DFT results

In experiments on Ni3S2 (R32), the formation enthalpy is -216 kJ/mol (298.15 K, high-temperature oxide-melt solution calorimetry).
Task: estimate the revPBE result for Ni3S2 (nickel subsulfide) in R32, rhombohedral.
Answer: formation energy -0.30 eV atom⁻¹

Q: What does DFT (r2SCAN) give for KY(TeO3)2 in Pnma, orthorhombic?
A: The formation energy is -2.04 eV atom⁻¹.